- monoclinic Tl₄O(CO₃) (C2/m, #12): DFT (r2SCAN) ΔHf -0.99 eV/atom
- orthorhombic Sr₂(C₂O₄)(O₂) (Cmmm, #65): DFT (r2SCAN) ΔHf -1.89 eV/atom; vs observed: SrCO3 (strontianite, Pnma): formation enthalpy = -1218.7 kJ/mol (298 K)
- tetragonal Mn₃PtSb₂ (I4̄2d, #122): DFT (r2SCAN) ΔHf -0.39 eV/atom
- trigonal CuFeO₂ (P3m1, #156): r²SCAN+U ΔHf -1.05 eV/atom; vs observed: CuFeO2 (R-3m): formation enthalpy = -512.9 kJ/mol (298 K, Kubaschewski's thermochemical tables)
- orthorhombic CsCuHfS₃ (Cmcm, #63): DFT (r2SCAN) ΔHf -1.49 eV/atom
- cubic Na₂UO₄ (Fd3̄m, #227): r²SCANh ΔHf -2.46 eV/atom; vs observed: Na2UO4 (α, Pbam): formation enthalpy = -1897.3 kJ/mol (298.15 K, solution calorimetry)
- triclinic BiIn₃Te₆ (P1̄, #2): DFT (r2SCAN) ΔHf -0.40 eV/atom
- orthorhombic CrSI (Pmmn, #59): r²SCAN+rVV10 ΔHf -0.86 eV/atom
- Li2MnAlH6 (Fm-3m): DFT (r2SCAN) ΔHf -0.09 eV/atom
- orthorhombic BaCuScTe₃ (Cmcm, #63): r²SCAN+rVV10 ΔHf -1.37 eV/atom
- Li6Mn2ON2S (P4bm): DFT (r2SCAN) ΔHf -1.08 eV/atom
- tetragonal Ag₂CdGeTe₄ (P4̄2m, #111): r²SCAN+rVV10 ΔHf -0.14 eV/atom